| Compound | Space group | Case | lab value | Theory | Remark | Result |
|---|---|---|---|---|---|---|
| Ga3Co4Mn | R-3m, No. 166 | (0001) biaxial strain, ε_∥ = -3.6%, ε_⊥ = 0 | - | HSE06 hybrid DFT | doubtful: the run may have ended in a false, metastable or unconverged electronic or spin state | electronic density of states near the Fermi level (within about 0.2 eV) 0.475 states/eV per atom; spin polarization P close to the Fermi level -47.86 %; maximum atom-resolved spin moment 3.833 Bohr magnetons; total energy per atom referenced to zero strain 27.26 meV per atom; ⟨σ_∥⟩ (tension positive) -4.503 GPa |
| Mn2SrSb2 | P-3m1, No. 164 | (0001) plane strained biaxially by -2% | - | r2SCAN meta-GGA | not the ground state; doubtful: it relaxed to a cell whose proportions differ from the given one's by over 8% | electronic density of states near the Fermi level (within about 0.2 eV) 0.299 states/eV per atom; spin polarization P close to the Fermi level -56.23 %; maximum atom-resolved spin moment 4.542 Bohr magnetons; total energy per atom referenced to zero strain 7.288 meV per atom; ⟨σ_∥⟩ (tension positive) -1.941 GPa |
| LaGeAl | P-6m2 | - | - | r2SCAN meta-GGA | - | electronic density of states near the Fermi level (within about 0.2 eV) 0.228 states/eV per atom; mean magnitude of the group velocity on the Fermi surface 4.461 10⁵ m/s; ρ_0λ averaged over transport directions 47.59 10⁻¹⁶ Ω m²; resistivity–mean free path product in the basal plane 44.50 10⁻¹⁶ Ω m²; out-of-plane (c-axis) ρλ product 55.24 10⁻¹⁶ Ω m² |
| SnRu2MnSc2 | P-3m1, No. 164 | - | - | v2-sregTM | - | electronic density of states near the Fermi level (within about 0.2 eV) 0.343 states/eV per atom; spin polarization P close to the Fermi level -39.57 %; maximum atom-resolved spin moment 3.168 Bohr magnetons |
| Ba2SrAu | P4/mmm | - | - | HSE06 hybrid DFT | - | electronic density of states near the Fermi level (within about 0.2 eV) 0.952 states/eV per atom; mean magnitude of the group velocity on the Fermi surface 3.352 10⁵ m/s; Hill-averaged shear modulus G_H 8.87 GPa; VRH Young's modulus 22.57 GPa; single-crystal elastic constant C11 36.53 GPa; single-crystal elastic constant C12 5.42 GPa |
| In4C3 | R-3m | - | - | BLYP | - | electronic density of states near the Fermi level (within about 0.2 eV) 0.083 states/eV per atom |
| HgPdSc4 | P4/mmm, No. 123 | - | - | r2SCAN+rVV10 | - | electronic density of states near the Fermi level (within about 0.2 eV) 1.335 states/eV per atom |
| AlGa3NAs3 | Pmm2, No. 25 | - | - | DFT (PBEsol) | - | electronic density of states near the Fermi level (within about 0.2 eV) 0.037 states/eV per atom |
| AuRhHf2 | P4/mmm, No. 123 | - | - | HISS | - | electronic density of states near the Fermi level (within about 0.2 eV) 0.638 states/eV per atom; mean magnitude of the group velocity on the Fermi surface 5.140 10⁵ m/s |
| VCuO3 | Cmcm, No. 63 | - | - | r2SCAN+D3(BJ)-ATM | - | electronic density of states near the Fermi level (within about 0.2 eV) 0.226 states/eV per atom |
| L21 InAu2Zr | - | - | - | HISS | - | electronic density of states near the Fermi level (within about 0.2 eV) 0.259 states/eV per atom |
| CoLaGe3 | I4mm, No. 107 | - | - | HSE06 hybrid DFT | - | electronic density of states near the Fermi level (within about 0.2 eV) 0.269 states/eV per atom |
| CoRu4Mo | R3, No. 146 | (0001) plane strained biaxially by +1.6% | - | r2SCAN meta-GGA | - | electronic density of states near the Fermi level (within about 0.2 eV) 1.160 states/eV per atom; total energy per atom referenced to zero strain 11.71 meV per atom; ⟨σ_∥⟩ (tension positive) 8.563 GPa |
| FeMnSi8 | Cmmm, No. 65 | - | - | r2SCAN meta-GGA | - | electronic density of states near the Fermi level (within about 0.2 eV) 0.336 states/eV per atom; spin polarization P close to the Fermi level -6.99 % |
| CdTi2 | I4/mmm, No. 139 | lattice parameters set to Ti2Ir values | - | HISS+SOC | - | electronic density of states near the Fermi level (within about 0.2 eV) 0.357 states/eV per atom; mean magnitude of the group velocity on the Fermi surface 5.535 10⁵ m/s |
| Cr3Sr2As2O2 | I-4m2, No. 119 | pressurized to 12 GPa | Cr3Sr2As2O2 (I4/mmm) at ambient pressure: ordered moment 2.68 μB (for Cr, neutron powder diffraction) | PBEsol+SOC | - | electronic density of states near the Fermi level (within about 0.2 eV) 0.324 states/eV per atom; maximum atom-resolved spin moment 2.839 Bohr magnetons; largest single-atom μ_orb (magnitude) 0.036 Bohr magnetons |
| PtMo2W | P42/mmc, No. 131 | - | - | DFT-LDA | - | electronic density of states near the Fermi level (within about 0.2 eV) 0.932 states/eV per atom |
| Ag4NiAu | P4/mmm | - | - | AM05+SOC | - | electronic density of states near the Fermi level (within about 0.2 eV) 0.475 states/eV per atom |
| FeMn2Ti3 | P4/mmm, No. 123 | - | - | r2SCAN meta-GGA | doubtful | electronic density of states near the Fermi level (within about 0.2 eV) 0.750 states/eV per atom; spin polarization P close to the Fermi level -53.95 %; Hill-averaged shear modulus G_H 67.92 GPa; VRH Young's modulus 152.4 GPa; single-crystal elastic constant C11 179.7 GPa; single-crystal elastic constant C12 4.69 GPa |
| V4WSc | F-43m, No. 216 | - | - | DFT (PBEsol) | doubtful: the average over energy may be far from the value at the Fermi level itself, and can even change the other way | electronic density of states near the Fermi level (within about 0.2 eV) 1.838 states/eV per atom |
| FeAlSr6O2 | Fm-3m, No. 225 | [111] axis strained uniaxially by -1% | - | r2SCAN meta-GGA | - | electronic density of states near the Fermi level (within about 0.2 eV) 0.498 states/eV per atom; spin polarization P close to the Fermi level -54.78 %; maximum atom-resolved spin moment 2.772 Bohr magnetons |
| Cu2Sb-type MnAlGe | P4/nmm | +2% biaxial strain in the (110) plane | unstrained MnAlGe (P4/nmm): ordered moment 1.4 μB (powder, for Mn, neutron diffraction) | HSE12 | - | electronic density of states near the Fermi level (within about 0.2 eV) 0.287 states/eV per atom; spin polarization P close to the Fermi level -8.12 %; maximum atom-resolved spin moment 4.193 Bohr magnetons |
| VTaNb | Imma, No. 74 | [100]–[001] shear strain: +4.5% | - | r2SCAN meta-GGA | - | electronic density of states near the Fermi level (within about 0.2 eV) 1.229 states/eV per atom; total energy per atom referenced to zero strain 4.795 meV per atom; shear stress σ_s 2.046 GPa |
| CdSnS2 | Pmmm, No. 47 | - | - | rev-vdW-DF2 | - | electronic density of states near the Fermi level (within about 0.2 eV) 0.176 states/eV per atom; mean magnitude of the group velocity on the Fermi surface 7.417 10⁵ m/s |